According to r2SCAN, GeSi$_2$ (#156) (-1.2% uniaxial strain along [0001]) has a calculated smallest direct gap of 1.395 eV.
At the TM level, C54 TiSi$_2$ (+2.4% uniaxial strain along [100], other dimensions held) shows an electronic DOS in a window of about ±0.2 eV centered on the Fermi energy of 0.362 states/eV per atom, an E$_{strained}$ − E$_{unstrained}$ of 7.883 meV per atom and a uniaxial tensile stress (negative in compression) of 7.802 GPa.
According to PBEsol, Rh$_3$Cr (#221) has a lowest zone-center optical phonon frequency (negative if imaginary) of 168.4 cm-1.
According to rev-vdW-DF2, CoFeMn$_2$ (#25) (at 4 GPa) has a calculated band gap of 0.0 eV.
At the HSE12s level, L10 IrTa shows a lowest zone-center optical phonon frequency (negative if imaginary) of 127.4 cm-1.
At the PBEsol level, CaBa$_2$Se$_3$ (#164) shows a cell volume per atom of 32 Å³/atom.
At the mBEEF level, RuGe$_2$ (#12) (+1% uniaxial strain along [100]) shows a cell volume per atom of 15 Å³/atom.
According to PBEsol+D3(BJ), AuGaS2 (P42/m) (remark: doubtful: it relaxed to a cell whose proportions differ from the given one's by over 8%) has an enthalpy of formation of -0.4 eV per atom.
At the LDA level, AcCsO$_2$ (#194) shows a cell volume per atom of 21 Å³/atom.
At the PBEsol level, ZnSe (#160) (remark: without LO-TO splitting) shows a highest-frequency Γ mode without LO–TO splitting of 239 cm-1. Experiment gives ZnSe (zinc blende, F-43m) a highest zone-centre phonon of 205 cm⁻¹ (powder, 300 K, Raman scattering).
According to DD-PBE0, vacancy-ordered double perovskite SnRb$_2$Cl$_6$ has a calculated smallest direct gap of 5.641 eV. Experimentally, it has an optical gap of 4.42 eV (powder, diffuse reflectance).
According to PET-OMAD-S (machine-learned potential), Ca$_3$PBr$_3$ (#221) has a G$_H$ of 26.74 GPa, a Hill-averaged Young's modulus of 65.82 GPa, an elastic stiffness coefficient c$_{11}$ of 95.49 GPa, an elastic stiffness coefficient c$_{12}$ of 13.33 GPa, an elastic stiffness coefficient c$_{44}$ of 19.93 GPa and a Poisson's ratio from the Hill-averaged bulk and shear moduli of 0.231.